Calculated properties

Formula & Symmetry & Case & measured & Functional & Result \\
\hline
MoBr3 & Pmmn & - & - & r²SCAN+D3 & μ_spin(Mo) 1.88 μB \\
CeCu2Si2 & I4/mmm & - & ordered moment 0.1 μB (ThCr2Si2 type, for Ce, incommensurate spin-density-wave order, neutron diffraction) & LDA & μ_spin(Ce) 0.00 μB \\
thio-LISICON Li4GeS4 & - & at the r2SCAN geometry & band gap 4.13 eV (orthorhombic) & evGW0 & calculated smallest direct gap 4.87 eV \\
calcite-type GaBO3 & - & - & a = 4.571, c = 14.192 Å (single crystal, 293 K, single-crystal X-ray diffraction) & PBEsol & cell length a 4.585 angstrom; lattice constant c 14.177 angstrom \\
clinopyroxene CaMgSi2O6 & - & - & a = 9.752, b = 8.926, c = 5.248 Å (powder XRD, on the paper's own axes) & LAK & cell length a 9.770 angstrom; b 8.917 angstrom; lattice constant c 5.263 angstrom; crystallographic angle β 105.84 deg \\
perovskite EuMnO3 & - & - & bulk modulus 185 GPa (orthorhombic, 298 K, Birch-Murnaghan fit, K0' free, high-pressure synchrotron XRD) & AM05 & K_0 161 GPa \\
CrB & Cmcm & - & - & PBE0 & μ_spin(Cr) 1.33 μB \\
AlB2-type YB2 & - & - & - & LDA & ΔE_f -0.6 eV atom⁻¹ \\